Simulation summary

Task: estimate the WC result for rhombohedral ordered PbTe$_{0.5}$S$_{0.5}$ in R$\bar{3}$m.
Answer: volume 29 Å³/atom

Task: estimate the LDA result for cubic NiPtCuAl in F$\bar{4}$3m.
Answer: density of states within about 0.2 eV of the Fermi level 0.499 states/eV per atom and mean Fermi velocity 6.405 10⁵ m/s

Task: estimate the PBE+D3(BJ) result for P-gold(I) bromide (ε$_{biax}$ = +0.8% in the (001) plane).
Answer: strain normal to the (001) plane -1.027 %

Task: estimate the rVV10 result for monoclinic bismuth monobromide in C2/m (in the BiI lattice) (remark: doubtful: the gap is so narrow that the bands may be inverted).
Answer: electron effective mass 0.13 m_e

Task: estimate the PBE result for tetragonal Ba$_{2}$ZrSi$_{2}$O$_{8}$ in P4bm (ε$_{biax}$ = -1.5% in the (001) plane).
Answer: computed band gap 4.5 eV

Task: estimate the LDA result for tetragonal Ba$_{2}$ZrTiO$_{6}$ in P4/mmm (+1.5% uniaxial deformation along [110]).
Answer: computed band gap 1.7 eV
In experiments on unstrained Ba2ZrTiO6 (alloy, Pm-3m), the band gap is 3.3 eV (diffuse reflectance).

Task: estimate the MACE-MPA-0 (machine-learned potential) result for monoclinic LaY$_{3}$O$_{6}$ in Pm.
Answer: shear modulus (Hill average) 42.05 GPa and Young's modulus (Hill average) 113.3 GPa

Q: What does GFN1-xTB (tight binding) give for orthorhombic SnSi$_{2}$Ge$_{3}$ in Imm2 (biaxially strained by +2.4% in the (001) plane, cell otherwise fixed)?
A: The energy relative to the unstrained cell is 13.61 meV/atom and the mean in-plane stress, positive in tension is 3.492 GPa.

Q: What does HSE06 give for a nanosheet of ZrSSe?
A: The computed smallest direct gap is 2.080 eV.

Task: estimate the PBEsol+SOC result for cubic LuYOsMg in F$\bar{4}$3m.
Answer: computed band gap 0.0 eV

Task: estimate the PBE+D3(BJ) result for MoNbS4 in P-6m2.
Answer: lowest optical phonon at the zone centre (negative if imaginary) 29.86 cm⁻¹

Q: What does PBE+D3(BJ) give for trigonal InAlPSb in P3m1?
A: The formation energy is -0.2 eV/atom.

Task: estimate the PBE+U result for Sr2CrAlO5 in Ima2.
Answer: largest spin moment on one atom 2.900 μB

Q: What does PBEsol give for HfTiO4 in I-4m2?
A: The formation energy is -3.3 eV/atom.
When HfTiO4 (orthorhombic alpha-PbO2 type, disordered, Pbcn) is measured, the formation enthalpy is -2034 kJ/mol (powder, 298 K, oxide-melt solution calorimetry with tabulated oxide enthalpies).

Task: estimate the r2SCAN result for orthorhombic ordered Ta$_{0.5}$Nb$_{0.5}$N in Amm2.
Answer: lattice constant a 5.612 Å, lattice constant b 2.961 Å, lattice constant c 15.38 Å, density 11.76 g/cm³, mean distance to the nearest neighbour 2.199 Å and shortest distance from N to its first shell of neighbours 2.189 Å

Task: estimate the WC result for tetragonal Ba$_{2}$ZrSnO$_{6}$ in P4/mmm (uniaxially strained by +1% along [100], zero transverse strain).
Answer: hole mass (harmonic mean over directions) 1.361 m_e, energy relative to the unstrained cell 1.312 meV/atom and uniaxial stress, positive in tension 2.832 GPa

Q: What does PBE give for rhombohedral HgAlO$_{2}$ in R$\bar{3}$m (pressurized to 2 GPa)?
A: The density of states within about 0.2 eV of the Fermi level is 0.361 states/eV per atom and the mean Fermi velocity is 3.669 10⁵ m/s.

Task: estimate the PBEsol result for trigonal Mg$_{6}$S$_{4}$SeTe in P3m1.
Answer: lattice constant a 4.122 Å, lattice constant c 20.13 Å, density 2.695 g/cm³ and mean distance to the nearest neighbour 2.480 Å

Task: estimate the PBEsol result for beta′-AgZn in Pm$\bar{3}$m.
Answer: elastic constant C44 66.63 GPa and Poisson's ratio (Hill average) 0.391
Measurements on AgZn (Pm-3m) find a C44 of 54.8 GPa (ultrasonic pulse-echo data of Matsuo 1980).

Task: estimate the r2SCAN result for monoclinic ordered Ge$_{0.125}$Si$_{0.875}$ in Pm (in the SnSi$_{7}$ lattice).
Answer: shear modulus (Hill average) 63.20 GPa, Young's modulus (Hill average) 146.2 GPa, Poisson's ratio (Hill average) 0.157, longitudinal speed of sound in a polycrystal 7.772 km/s and transverse speed of sound in a polycrystal 4.957 km/s

Q: What does vdW-DF-cx give for MnS in Cmc21 (+0.5% uniaxial strain along [001])?
A: The magnetic moment is 0.0 μB/atom.

Q: What does PBE give for Ba2CuTeO6 in I4/mmm?
A: The largest spin moment on one atom is 0.763 μB.

Task: estimate the PBEsol result for MgHgIn4S8 in F-43m.
Answer: electron effective mass 0.10 m_e

Q: What does PBE give for orthorhombic TaTi$_{3}$Zn$_{2}$Si$_{2}$ in Cmcm (remark: doubtful: it includes the strain energy of another functional's geometry)?
A: The formation energy is -0.3 eV/atom.

Task: estimate the MACE-MPA-0 (machine-learned potential) result for tetragonal TiTaNbCo$_{9}$ in P4mm (ε$_{biax}$ = +1.6% in the (100) plane).
Answer: energy relative to the unstrained cell 5.045 meV/atom and mean in-plane stress, positive in tension 4.009 GPa

Q: What does LDA give for hexagonal Li$_{2}$Pt in P6$_{3}$/mmc?
A: The density of states within about 0.2 eV of the Fermi level is 0.145 states/eV per atom.

Q: What does LDA give for tetragonal Al$_{5}$YN$_{6}$ in P4/mmm?
A: The volume is 9 Å³/atom.

Q: What does PBEsol give for orthorhombic ordered Mg$_{0.4}$Zn$_{0.6}$O in Imm2 (ε$_{biax}$ = -1% in the (010) plane)?
A: The hole mass (harmonic mean over directions) is 1.199 m_e, the energy relative to the unstrained cell is 1.742 meV/atom and the mean in-plane stress, positive in tension is -2.176 GPa.

Task: estimate the PBE result for LiNbO3-type lithium tantalate (ε$_{biax}$ = -0.5% in the (0001) plane).
Answer: lattice constant a 5.167 Å, lattice constant c 13.97 Å, density 7.276 g/cm³, mean distance to the nearest neighbour 1.952 Å, shortest distance from Li to its first shell of neighbours 2.048 Å and longest distance from Li to its first shell of neighbours 2.307 Å
When LiTaO3 (R3c) is measured, a = 5.155, c = 13.784 Å (undoped, melt Li/Ta 0.951, powder X-ray diffraction). When unstrained LiTaO3 (R3c) is measured, the density is 7450 kg/m³ (single crystal, trigonal 3m).

Q: What does LDA give for RuFe2Ni in P4/mmm?
A: The magnetic moment is 1.5 μB/atom.

Q: What does MACE-MPA-0 (machine-learned potential) give for Ag2TaNbO6 in R-3?
A: The volume is 13 Å³/atom.

Task: estimate the PBEsol result for trigonal ordered Sn$_{0.125}$Si$_{0.875}$C in P3m1.
Answer: computed smallest direct gap 2.416 eV